DFT results

crystal & space group & case & experiment & functional & cell volume per atom [A^3/atom] \\
\hline
Ti2NbVSi4 & Pmmm & - & - & PBEsol & 14 \\
B3 beryllium telluride & - & - & - & GFN1-xTB (tight binding) & 21 \\
tetragonal hafnium oxide & - & -0.8% [100] uniaxial strain & unstrained HfO2 (P21/c): volume = 11.53 Å³/atom (diffraction) & r2SCAN & 11 \\
ordered SnS$_{1.6}$Se$_{0.4}$ & P3m1, trigonal & - & - & LDA & 22 \\
alpha-tin & Fd$\bar{3}$m, cubic & under biaxial strain of +1% in the (001) plane & unstrained Sn (Fd-3m): volume = 34.19 Å³/atom (diffraction) & MACE-MPA-0 (machine-learned potential) & 36 \\
calcium hydride (CaH$_2$) & Fm$\bar{3}$m, cubic & - & CaH2 (Pnma): volume = 12.23 Å³/atom (293 K, diffraction) & PBE & 13 \\
Ga4InAs2Sb3 & R3m & - & - & PET-MAD-S 1.6 (machine-learned potential) & 28 \\
ordered Ge$_{1.5}$Si$_{1.5}$N$_4$ & Pm, monoclinic & under biaxial strain of +3% in the (100) plane & - & PET-MAD-S 1.6+D3(BJ) (machine-learned potential) & 12 \\